1. indium gallium phosphide (In3GaP4) [P3m1]: PBEsol+D3(BJ) calculated widest gap near the Fermi level 0.398 eV, calculated gap between filled and empty levels 0.398 eV [experimental value: In0.75Ga0.25P (P63mc): band gap = 1.6 eV (nanostructure, 10 K, photoluminescence assigned to band-to-band emission)]
2. Ga6P5As [P3m1], Si substituting for P (site 1 of 5), 6.67% Si: DFT (PBEsol) calculated widest gap near the Fermi level 1.009 eV, calculated gap between filled and empty levels 0.000 eV
3. SnSi3O8 [Immm]: AM05 calculated widest gap near the Fermi level 3.760 eV, calculated gap between filled and empty levels 3.760 eV
4. α-cesium antimony chloride [P321], Te at the Cl position (Te_Cl) (5-fold site), 1 in 18: PBE+D3 calculated widest gap near the Fermi level 1.648 eV, calculated gap between filled and empty levels 0.000 eV [experimental value: undoped Cs3Sb2Cl9 (P321): band gap = 2.96 eV (powder, diffuse reflectance)]
5. gallium aluminum oxide (GaAlO3) [R32], Sn at the Ga position (Sn_Ga), 1 in 8: DFT-LDA calculated widest gap near the Fermi level 2.972 eV, calculated gap between filled and empty levels 0.000 eV [experimental value: GaAlO3 (alloy, R-3c): band gap = 6.45 eV (film, XPS energy-loss onset)]
6. diamond cubic Si [Fd-3m], neutral Si interstitial, 32-atom cell: HSE06 hybrid DFT (remark: doubtful: the moment doesn't fit the electron count, so bands are partly filled on this k-mesh) calculated widest gap near the Fermi level 0.921 eV, calculated gap between filled and empty levels 0.000 eV, net spin moment of the cell 0.737 μB, largest spin moment on one atom 0.048 μB [experimental value: undoped Si (crystalline, Fd-3m): band gap = 1.1 eV]
7. yttrium gold antimonide (Y3Au3Sb4) [I-43d], neutral Au-on-Sb antisite defect (Au_Sb), 40-atom cell: rev-vdW-DF2 calculated widest gap near the Fermi level 0.307 eV, calculated gap between filled and empty levels 0.000 eV
8. cesium thallium tin fluoride (CsTlSnF6) [P3m1]: SCAN calculated widest gap near the Fermi level 5.482 eV, calculated gap between filled and empty levels 5.482 eV
9. WMoS3Se [R3m]: HSE06@PBE calculated widest gap near the Fermi level 1.229 eV, calculated gap between filled and empty levels 1.229 eV
10. cadmium zinc oxide (CdZn3O4) [Pm], Sn at the Zn position (Sn_Zn) (site 2 of 3), under -1.5% of biaxial strain in the (001) plane (on the ordered crystal's own axes), 1 in 12: r2SCAN meta-GGA calculated widest gap near the Fermi level 0.968 eV, calculated gap between filled and empty levels 0.968 eV [experimental value: CdZn3O4 (alloy, P63mc): band gap = 2.46 eV (film, near-band-edge luminescence)]
11. Mn2NiO3 [P-3m1]: HSE06 hybrid DFT calculated widest gap near the Fermi level 2.921 eV, calculated gap between filled and empty levels 2.921 eV, largest spin moment on one atom 4.208 μB
12. SiO2 (silica) [Ima2], neutral O vacancy defect (Vac_O) (site 1 of 3), 36-atom cell: DFT (PBE) calculated widest gap near the Fermi level 6.121 eV, calculated gap between filled and empty levels 6.121 eV [experimental value: undoped SiO2 (phase not stated): band gap = 9.0 eV (indirect)]
13. Cd2Mg2S3Se [Pmm2]: HSE06 hybrid DFT calculated widest gap near the Fermi level 2.840 eV, calculated gap between filled and empty levels 2.840 eV
14. potassium sodium telluride (KNaTe) [Pnma], neutral K self-interstitial (K_i), 24-atom cell: LAK calculated widest gap near the Fermi level 2.721 eV, calculated gap between filled and empty levels 0.000 eV
15. ZnS (zinc sulfide) [Cm], neutral S vacancy defect (Vac_S) (site 5 of 5), 30-atom cell: DFT-LDA calculated widest gap near the Fermi level 2.159 eV, calculated gap between filled and empty levels 2.159 eV [experimental value: undoped ZnS (sphalerite, F-43m): band gap = 3.7 eV (0 K)]
16. Ga2AlAs2Sb [Pmn21], P at the Sb position (P_Sb), 1 in 4: HSE06@PBE calculated widest gap near the Fermi level 1.180 eV, calculated gap between filled and empty levels 1.180 eV
17. beta-bismuth tetratitanate, Si at the Bi position (Si_Bi), 1 in 4: DFT (PBE) calculated widest gap near the Fermi level 1.637 eV, calculated gap between filled and empty levels 0.842 eV [experimental value: undoped Bi2Ti4O11 (monoclinic, C2/c): optical gap = 3.24 eV (powder, UV-Vis diffuse reflectance)]
18. InS (indium monosulfide) [P-6m2], neutral S self-interstitial (S_i), 32-atom cell: HSE06@PBE calculated widest gap near the Fermi level 1.422 eV, calculated gap between filled and empty levels 1.422 eV [experimental value: undoped InS (Pnnm): band gap = 1.9 eV (single crystal, 300 K, optical measurements)]
19. TlInP2S7 [C2], neutral In self-interstitial (In_i), 33-atom cell: DFT (PBE) calculated widest gap near the Fermi level 1.319 eV, calculated gap between filled and empty levels 0.000 eV
20. Si2N2O (disilicon dinitride oxide) [Cmc21]: AM05 calculated widest gap near the Fermi level 5.338 eV, calculated gap between filled and empty levels 5.338 eV
21. InGa3P2As2 [Pmm2], neutral P vacancy (next to 2 Ga and 2 In), under +1% of biaxial strain in the (001) plane ({001} on the underlying tetragonal axes), 32-atom cell: DFT (PBEsol) calculated widest gap near the Fermi level 0.355 eV, calculated gap between filled and empty levels 0.000 eV
22. BiSbSe3 [R3m], under -0.5% of biaxial strain in the (0001) plane: PBE0 calculated widest gap near the Fermi level 0.907 eV, calculated gap between filled and empty levels 0.907 eV
23. WMo3Se3S3Te2 [Pm], neutral Te vacancy (next to 1 Mo and 2 W), 24-atom cell: PBE+D3(BJ) calculated widest gap near the Fermi level 0.456 eV, calculated gap between filled and empty levels 0.456 eV
24. barium hafnium tin oxide (Ba3Hf2SnO9) [P-3m1]: HSE06 hybrid DFT calculated widest gap near the Fermi level 5.927 eV, calculated gap between filled and empty levels 5.927 eV